Computed values

formula, space group, system, measured, theory, remark, result
Ir2Ga5, C2/c, -, -, OFR2, -, mean density of states in a window of roughly ±0.4 eV centred on E_F 0.183 states/eV per atom
L10 PtFe, -, -, "ordered moment = 2.8 μB (for Fe, by neutron diffraction, on a bulk sample)", DFT-PBEsol, not the ground state, mean density of states in a window of roughly ±0.4 eV centred on E_F 1.132 states/eV per atom; maximum spin magnetic moment on a single atom 2.895 Bohr magnetons
Hf4CN, I41md, -, -, MS0, -, mean density of states in a window of roughly ±0.4 eV centred on E_F 0.473 states/eV per atom
Pt2CoPdNi4Si4, Fmm2, -, -, DFT-PBEsol, -, mean density of states in a window of roughly ±0.4 eV centred on E_F 0.391 states/eV per atom
La2RhPdB2N2, P-4m2, -, -, r2SCAN+D3(BJ)-ATM, -, mean density of states in a window of roughly ±0.4 eV centred on E_F 0.296 states/eV per atom
TiMo3S6Te2, P3m1, biaxially strained by +0.8% in the (0001) plane, -, r2SCAN+D3(BJ), -, mean density of states in a window of roughly ±0.4 eV centred on E_F 0.222 states/eV per atom; strain energy 1.640 meV per atom; average in-plane stress (σ_xx + σ_yy)/2 (tensile > 0) 1.751 GPa
Ag8In3Sn, R3m, +3% uniaxial strain parallel to [0001], -, r2SCAN+SOC, doubtful, mean density of states in a window of roughly ±0.4 eV centred on E_F 0.336 states/eV per atom
Pd5Ag2Cu2Sn3, Imm2, -, -, DFT-HSE06, -, mean density of states in a window of roughly ±0.4 eV centred on E_F 0.296 states/eV per atom
NiAuAgIn, I-4m2, under an applied pressure of 6 GPa, -, SCAN, -, mean density of states in a window of roughly ±0.4 eV centred on E_F 0.409 states/eV per atom
HfPt4Te10, C2/m, under an applied pressure of 3 GPa, -, DFT (LDA), -, mean density of states in a window of roughly ±0.4 eV centred on E_F 0.386 states/eV per atom
Cr4SiN3, P63/mmc, -, -, DFT-r2SCAN, not the ground state, mean density of states in a window of roughly ±0.4 eV centred on E_F 0.383 states/eV per atom; spin polarisation in the vicinity of the Fermi level 43.92 %; maximum spin magnetic moment on a single atom 2.819 Bohr magnetons
Y2Ni6AlTl3, C2/m, +2% biaxial strain in the (100) plane, -, vdW-DF-C09, -, mean density of states in a window of roughly ±0.4 eV centred on E_F 0.883 states/eV per atom
ordered Sn0.5625Si0.4375, P3m1, biaxially strained by +1.5% in the (0001) plane, -, DFT-r2SCAN, -, mean density of states in a window of roughly ±0.4 eV centred on E_F 0.129 states/eV per atom; strain energy 4.568 meV per atom; average in-plane stress (σ_xx + σ_yy)/2 (tensile > 0) 1.689 GPa
CoNiAl12, P-1, +2.4% uniaxial strain along [001], -, LAK, -, mean density of states in a window of roughly ±0.4 eV centred on E_F 0.368 states/eV per atom
LaFe4Al8, I4/mmm, "-2.25% biaxial strain in the (001) plane, other dimensions held", -, TM, -, mean density of states in a window of roughly ±0.4 eV centred on E_F 0.566 states/eV per atom; spin polarisation in the vicinity of the Fermi level -32.67 %; maximum spin magnetic moment on a single atom 1.498 Bohr magnetons
Ti2Si2MoC5, P3m1, ordered P3m1 structure with 25% unlike-atom pairs, -, DFT (LDA), -, mean density of states in a window of roughly ±0.4 eV centred on E_F 0.322 states/eV per atom
MoCo2Al, Fm-3m, uudd state, -, MS0, -, mean density of states in a window of roughly ±0.4 eV centred on E_F 0.559 states/eV per atom; maximum spin magnetic moment on a single atom 1.422 Bohr magnetons; energy referenced to the solution from a parallel initial spin alignment 86.33 meV per Co atom
CsCl-type cobalt monosilicide, Pm-3m, magnetic moments reversed on every other (110) plane, -, rVV10, -, mean density of states in a window of roughly ±0.4 eV centred on E_F 0.848 states/eV per atom; maximum spin magnetic moment on a single atom 0.000 Bohr magnetons; E − E(FM start) 20.27 meV per Co atom
Cd2Ga2Sn3, P1, -, -, DFT-HSE06, -, mean density of states in a window of roughly ±0.4 eV centred on E_F 0.379 states/eV per atom
Sc2Pt2Ge3, Cmcm, -, -, r2SCAN+rVV10, -, mean density of states in a window of roughly ±0.4 eV centred on E_F 0.376 states/eV per atom
Pu3Al, P4mm, biaxially strained by +3.6% in the (001) plane, -, GAM, -, mean density of states in a window of roughly ±0.4 eV centred on E_F 2.588 states/eV per atom; maximum spin magnetic moment on a single atom 4.957 Bohr magnetons
Ti2VMoS8, Pmm2, -, -, rMS-RPBEl, -, mean density of states in a window of roughly ±0.4 eV centred on E_F 0.382 states/eV per atom
Ti2W2CoPt3Si8, C2/m, under an applied pressure of 16 GPa, -, DFT-HSE06, -, mean density of states in a window of roughly ±0.4 eV centred on E_F 0.331 states/eV per atom
Li2YScTe4, Cmmm, -, -, BLYP, -, mean density of states in a window of roughly ±0.4 eV centred on E_F 0.312 states/eV per atom